Calculated properties

## elemental chlorine (Cmce, No. 64)
optB88-vdW results
remark: doubtful: it relaxed to a cell whose proportions differ from the given one's by over 8%
cell volume per atom: 26.4 Å^3/atom
experiment: volume = 27.53 Å³/atom (22 K, diffraction)

## lead mercury selenide PbHgSe2 (P4/mmm, No. 123), at 1.5 GPa
LAK results
density of states within about 0.2 eV of the Fermi energy: 0.236 states/eV per atom
average Fermi velocity: 5.898 10⁵ m/s

## SrCaTiSnO6 (Pmmm, No. 47), at 10 GPa
DFT (PBEsol) results
cell volume per atom: 11.8 Å^3/atom

## GeHf2O6 (C2, No. 5), +2.4% biaxial strain in the (100) plane
SevenNet-l3i5 (machine-learned potential) results
cell volume per atom: 22.3 Å^3/atom

## titanium orthosilicate (Cmmm, No. 65)
CHGNet 0.3.0 (machine-learned potential) results
lowest zone-center optical phonon frequency (negative if imaginary): -90.14 1/cm

## TaNbSb2O10 (Pm, No. 6)
DFT (PBEsol) results
cell volume per atom: 13.7 Å^3/atom

## silver lithium fluoride AgLi2F3 (I4/mmm, No. 139)
DFT (PBEsol) results
formation energy per atom: -2.24 eV per atom

## magnesium cadmium zinc sulfide MgCdZnS3 (P3m1, No. 156)
MACE-MPA-0+D3(BJ) (machine-learned potential) results
c44: 14.90 GPa
Poisson's ratio (Hill): 0.365
polycrystalline longitudinal sound velocity: 4.889 km/s
shear sound speed (polycrystalline): 2.253 km/s
Debye temperature from elastic constants: 268.3 K